DFT results

## calcium magnesium molybdenum nitride (CaMgMo2N4) (P6_3/mmc)
HSE06 results
theoretical VBM–CBM gap: 0.76 eV

## luzonite-type InGa3P4 (P-43m)
HSE06 results
theoretical E_g^dir: 2.05 eV

## magnesium aluminum sulfide (MgAl2S4) (Pc)
r2SCANh results
volume per atom: 22.2 Å³/atom
experiment: MgAl2S4 (Pnma): volume = 19.10 Å³/atom (diffraction)

## cobalt nickel germanide (Co2Ni4Ge3) (Pnma), double counting: fixed, bands: pbesol, kelvin: 600
PBEsol+DMFT at 600 K with a fixed double counting, paramagnetic results
theoretical paramagnetic-phase band gap from dynamical mean-field theory: 0.0 eV
DFT+DMFT mass enhancement factor: 1.58
Sommerfeld constant per formula unit calculated within DMFT: 21.8 mJ/(mol K²)
largest screened local moment along one axis from paramagnetic DMFT: 0.37 μ_B
largest instantaneous local magnetic moment along one axis from DMFT: 1.45 μ_B

## potassium iron oxide (KFeO2) (I-42d)
HSE06 results
total magnetic moment per atom: 0.00 μB/atom

## MnFeIr (Cmcm)
r2SCAN results
maximum on-site magnetic moment: 3.59 μ_B
volume magnetization μ_0M: 0.00 T
magnitude of the spin polarization at the Fermi level: 0.00 %
energy of the lowest non-ferromagnetic order relative to the ferromagnetic state: -242 meV per magnetic atom

## lithium niobium boride (LiNb2B6) (P6/mmm)
r2SCAN results
volume per atom: 8.9 Å³/atom

## Ba1 Ge2 Te3 (R-3c)
r2SCAN+rVV10 results
E_f: -0.62 eV atom⁻¹

## manganese iridium boride (MnIrB) (Pm)
r2SCAN results
volume per atom: 11.5 Å³/atom

## V-Mn-Fe compound V4MnFe3 (P4/mmm), (201) surface
r2SCAN results
surface energy: 2.62 J/m^2

## SnCF8 (Pc)
r2SCAN+rVV10 results
total magnetic moment per atom: 0.00 μB/atom

## potassium manganese phosphide (KMnP) (P6_3/mmc)
r2SCAN results
volume per atom: 25.8 Å³/atom
experiment: KMnP (P4/nmm): volume = 23.36 Å³/atom (diffraction)

## Ca2 Cd2 Mg2 Ni1 O7 (R-3m)
r2SCAN results
energy gain ΔE of the spin-spiral (SS) state vs. the lowest collinear state: 1.0 meV per magnetic atom
spin-spiral rotation angle per unit length: 288 ° per nm
spin-spiral period: 13 Å
angular deviation δθ from collinearity for the nearest twisted spin pair in the magnetic spiral: 88 deg

## Ba4 Fe2 Mn2 Ni2 O21 Sm4 Zn2 (P-4m2), element: Ni
PBEsol+U+V results
average Hubbard interaction ⟨U⟩ by the linear-response (LR) method: 8.61 eV
average metal–ligand intersite Hubbard V from linear response: 1.19 eV
d character of the VBM (PBEsol+U+V): 8 %

## Ag2 Cu1 O4 P1 (P-1)
r2SCAN+rVV10 results
remark: the magnetic order is undecided
maximum on-site magnetic moment: 0.62 μ_B
volume magnetization μ_0M: 0.10 T
magnitude of the spin polarization at the Fermi level: 83 %
energy of the lowest non-ferromagnetic order relative to the ferromagnetic state: 0.0 meV per magnetic atom

## Ca1 Ge1 Mn2 N4 (Pm)
r2SCAN results
volume per atom: 11.2 Å³/atom

## sodium manganese phosphide (NaMnP) (R-3m)
r2SCAN results
remark: with a gain too small to trust
spin-spiral rotation angle per unit length: 108 ° per nm
spin-spiral period: 33 Å
angular deviation δθ from collinearity for the nearest twisted spin pair in the magnetic spiral: 23 deg

## AgNbO4 (P21/m)
r2SCAN results
E_f: -1.72 eV atom⁻¹

## Y2O2(CN2) (Immm), (011) surface
r2SCAN results
surface energy: 0.64 J/m^2

## strontium ruthenium oxide (SrRu3O9) (P-3m1)
r2SCAN results
theoretical VBM–CBM gap: 0.00 eV

## ordered Hg0.2Zn0.8Se (C2)
HSE06, with r2SCAN's spin-orbit correction results
theoretical absorber band gap in the cell: 1.63 eV

## thorium titanium tungsten nitride (Th2TiWN6) (R3)
r2SCAN results
volume per atom: 12.7 Å³/atom

## BaZr(BO3)2 (R-3)
r2SCAN results
volume per atom: 13.2 Å³/atom
experiment: BaZr(BO3)2 (R3c): volume = 13.07 Å³/atom (diffraction)

## barium lanthanum oxide (BaLaO2) (P-3m1)
r2SCAN results
theoretical VBM–CBM gap: 0.00 eV